Simulation summary

Within PBE+D3(BJ), VTaSe5 (space group No. 6) ((001) biaxial strain, ε = +1%) is found to have a computed smallest direct gap of 0.463 eV.

Sb2O3 (diantimony trioxide) (space group No. 43) was studied in DFT (PBE), where its computed smallest direct gap equals 3.605 eV. In experiments on Sb2O3 (orthorhombic, Pccn), the optical gap is 3.3 eV.

SnZrBa2O6 (space group No. 225) was studied in DFT (PBE), where its computed smallest direct gap equals 4.452 eV. Measurements on BaZr0.5Sn0.5O3 (alloy, Pm-3m) find a band gap of 4.2 eV (UV-vis diffuse reflectance at room temperature).

Within HSE06 hybrid DFT, a freestanding sheet of ordered W0.5Mo0.5Te2 is found to have a computed smallest direct gap of 1.732 eV.

Within GFN1-xTB (tight binding), AlB3N4 (space group No. 44) (pressure: 1 GPa) (remark: doubtful: it relaxed to a cell whose proportions differ from the given one's by over 8%) is found to have a computed smallest direct gap of 1.312 eV.

Mg2PI (space group R3m) (on the lattice of Mg2PBr) was studied in r2SCAN meta-GGA, where its computed smallest direct gap equals 1.997 eV.

Within SCAN, ordered Mg0.6Zn0.4O (space group No. 166) is found to have a computed smallest direct gap of 3.031 eV.

Zn5MgO6 (space group No. 156) ((0001) biaxial strain, ε = +2%) was studied in DFT-LDA, where its computed smallest direct gap equals 0.919 eV.